Calculated properties

HSE06 predicts that cubic TaPt$_{3}$ intermetallic [Pm-3m] has a DOS within ~0.2 eV of E$_{F}$ of 0.965 states/eV per atom and an avg. Fermi velocity v$_{F}$ of 3.183 10⁵ m/s. r²SCAN gives orthorhombic SrLi$_{2}$SiTe$_{4}$ [I222] a ΔE$_{f}$ of -1.01 eV/atom. DD-RSH-CAM predicts that tetragonal BeZnGe$_{2}$As$_{4}$ [I-4] (+2.25% shear strain between [100] and [001]) has a theoretical lowest direct bandgap of 1.472 eV. HSE06 predicts that rhombohedral Sn$_{2}$Ge$_{3}$SiN$_{8}$ [R3m] has a theoretical band gap E$_{g}$ of 2.81 eV. LAK gives cubic francium cesium copper fluoride Fr$_{2}$CsCuF$_{6}$ [Fm-3m] a highest spin magnetic moment among all atomic sites of 1.191 Bohr magnetons. optPBE-vdW gives LaRhGe [P-6m2] (on the lattice of LaNiGe) a theoretical band gap E$_{g}$ of 0.00 eV. HSE06 predicts that monoclinic PbZnSeTe [Cc] has a ΔE$_{f}$ of -0.53 eV/atom. BLYP+D3 predicts that monoclinic La$_{3}$HF$_{2}$Cl$_{6}$ [Cm] has a ΔE$_{f}$ of -2.87 eV/atom. N12-SX predicts that ZnO [P63mc] has a mean atomic volume of 12.0 Å³/atom. MS0 predicts that rhombohedral Al$_{2}$CO (aluminium monoxycarbide) [R-3m] has a CBM effective mass of 0.30 m_e. r²SCAN predicts that tetragonal ScAu$_{5}$ intermetallic [P4/mmm] has a phonon-limited in-plane resistivity ρ$_{ab}$ at 300 K of 13.76 μΩ-cm, a phonon-induced electrical resistivity in the c direction at 300 K of 20.11 μΩ-cm, an electron-phonon coupling parameter of 0.425 and a conduction-electron mean free path at 300 K of 9.434 nm. r²SCAN predicts that trigonal Ni$_{2}$CuGa$_{3}$ intermetallic [P-3m1] has a DOS within ~0.2 eV of E$_{F}$ of 0.281 states/eV per atom. Experiment gives unstrained As2Se3 (P21/c) a volume of 25.93 Å³/atom (diffraction). optB86b-vdW predicts that trigonal As$_{2}$Se$_{3}$ (diarsenic triselenide) [P-3m1] (+1.6% biaxial strain in the (0001) plane) has a mean atomic volume of 24.0 Å³/atom. HSE06 predicts that AgSrCO3F [P-6m2] (in the unit cell of KSrCO3F) has a theoretical lowest direct bandgap of 3.232 eV. HISS gives YPdGa2Al4 [P4/mmm] a DOS within ~0.2 eV of E$_{F}$ of 0.140 states/eV per atom. HSE06 predicts that Pb3ZnSe3Te [R3m] has a mean atomic volume of 28.9 Å³/atom. PET-OMAD-S (machine-learned potential) gives orthorhombic hafnium molybdenum silicide Hf$_{3}$MoSi$_{2}$ [Cmmm] a ΔE$_{f}$ of -0.51 eV/atom. PBEsol predicts that rhombohedral Zr$_{2}$AuAl$_{3}$ intermetallic [R-3m] has a B$_{0}$ of 134 GPa. PBEsol predicts that rhombohedral Ga$_{7}$P$_{4}$As$_{3}$ [R3m] (remark: doubtful) has a static relative permittivity of 13.8. HSE06 predicts that cubic thallium zinc fluoride TlZnF$_{3}$ [Pm-3m] has a theoretical lowest direct bandgap of 5.226 eV. SevenNet-l3i5 (machine-learned potential) predicts that rhombohedral erbium indium sulfide Er$_{2}$In$_{2}$S [R-3m] has a B$_{0}$ of 63 GPa. HSE06 gives orthorhombic CaLaIrCu intermetallic [Amm2] a mean atomic volume of 23.8 Å³/atom. r²SCAN predicts that Ba4SbSe2Br [I4/mmm] has a ΔE$_{f}$ of -2.10 eV/atom. TM predicts that orthorhombic WNbSiN [Pmm2] has a DOS within ~0.2 eV of E$_{F}$ of 0.378 states/eV per atom, an avg. Fermi velocity v$_{F}$ of 4.791 10⁵ m/s, a ħω_p (directional average) of 4.512 eV and a ρ$_{0λ}$ averaged over transport directions of 14.82 10⁻¹⁶ Ω m². HSE06 gives Mg4SSe2Te [Amm2, No. 38] a maximum phonon frequency at Γ (simulation cell) of 318.9 cm^-1 and an excess enthalpy over a mechanical mixture of Amm2 Mg$_{4}$STe$_{3}$ and Amm2 Mg$_{4}$SSe$_{3}$ of 17.05 meV per atom. r2SCAN+D4 predicts that rhombohedral SrGaB$_{2}$O$_{6}$ [R-3] (+0.5% biaxial strain in the (0001) plane) has a theoretical band gap E$_{g}$ of 0.00 eV. PBEsol predicts that orthorhombic barium copper platinum germanide Ba$_{2}$CuPtGe$_{6}$ [Amm2] has a B$_{0}$ of 77 GPa. rVV10 gives monoclinic vanadium platinum germanide VPtGe [P2$_{1}$/m] a DOS within ~0.2 eV of E$_{F}$ of 0.544 states/eV per atom. r2SCAN+D3(BJ)+SOC predicts that monoclinic cesium magnesium gold selenide CsMgAuSe$_{2}$ [P2/c] has a ΔE$_{f}$ of -1.13 eV/atom. HSE06 predicts that tetragonal zinc gallium tin arsenide ZnGa$_{2}$SnAs$_{4}$ [I-42m] has a theoretical band gap E$_{g}$ of 0.92 eV. Experiment gives unstrained NiMn (L1_0, P4/mmm) a band gap of 0 eV (a metal, no gap). HISS predicts that B2 NiMn [Pm-3m] (+4.5% uniaxial strain along [111], other dimensions held) has a theoretical band gap E$_{g}$ of 0.00 eV. rVV10 gives CdI2-type SiS2 [P-3m1] (+1% uniaxial strain along [11-20], other dimensions held) an E$_{strained}$ − E$_{unstrained}$ of 1.052 meV per atom and a tension-positive uniaxial stress of 1.778 GPa.